Simulation summary

MACE-MPA-0 (machine-learned potential) predicts that YScIn₂N₄ (R3̄m, No. 166) has an enthalpy of formation of -0.75 eV per atom.
DFT (LDA) predicts that the Nb₃N₅(001) surface (Cmcm, No. 63) (5.2 Å film) (remark: doubtful: it includes the strain energy of another functional's geometry) has a specific surface energy of 2.09 J/m^2.
HSE06@PBE predicts that the zinc-blende AlP(110) surface (17.5 Å film) has a calculated smallest direct gap of 2.326 eV. As measured, bulk AlP (zincblende, F-43m) has a smallest direct gap of 3.63 eV (4 K, optical).
DFT-r2SCAN gives the LaCuOSe(100) surface (P4/nmm, No. 129) (4.0 Å film) a ⟨dNN⟩ of 2.341 Å, an extent of the slab's atomic coordinates along the surface normal of 3.004 Å and a smallest interatomic separation of 2.266 Å.
DFT-PBEsol predicts that Si₅C₃ (P4̄3m, No. 215) has a density of 2.926 g/cm³, a ⟨dNN⟩ of 1.988 Å, a unit cell dimension a of 4.644 Å, an average distance from C to its 4 nearest neighbors of 1.960 Å and an average distance from Si to its 4 nearest neighbors of 2.049 Å.
DFT-PBEsol gives Na₂PbO₂ (P2₁2₁2₁, No. 19) a unit cell dimension a of 5.030 Å, a b lattice parameter of 6.753 Å and a c lattice constant of 9.823 Å.
DFT-r2SCAN predicts that Sc2O3 (P-3m1) has a volume per atom of 11.1 Å^3/atom. Experimentally, Sc2O3 (Ia-3) has a volume of 11.96 Å³/atom (diffraction).
DFT-PBEsol predicts that a barium-on-lanthanum substitution in KLaTi₂O₆ (P4/mmm, No. 123) (1 in 4) has a substitution energy of 3.75 eV.
DFT-PBE gives Hg substituting for Al (site 2 of 2) in TiNbRu4Al2 (P4/mmm) (1 in 8) (remark: doubtful: it includes the strain energy of another functional's geometry) a substitution energy of 3.41 eV.
r2SCAN+D3(BJ)-ATM gives a two-dimensional (2D) nanosheet of ZrS₃ a hole effective mass (harmonic mean over directions) of 0.519 m₀.
RPBE gives the monoclinic ZrO₂(010) surface (7.9 Å film) an EA of 1.00 eV. As measured, ZrO2 (phase not stated) has an electron affinity of 2.07 eV.
DFT-PBEsol gives YAl₃P₄ (Cm, No. 8) a hole effective mass (harmonic mean over directions) of 1.083 m₀.
DFT (LDA) predicts that Hg substituting for Al in In2GaAlO6 (R3) (1 in 4) (remark: doubtful: it includes the strain energy of another functional's geometry) has a substitution energy of 9.20 eV.
DFT (LDA) predicts that a two-dimensional (2D) nanosheet of ZrTe₂ (P3̄m1, No. 164) (3 layers) has a cleavage energy Ecl of 0.32 J/m^2.
PBE+D3(BJ) predicts that a two-dimensional (2D) nanosheet of MoAsBr (R3m, No. 160) (1 layer) (remark: doubtful) has an ionisation energy of 5.90 eV.
PBE+D3(BJ) predicts that a sheet of HfS2 (P63mc) (1 layer) has an EA of 5.14 eV.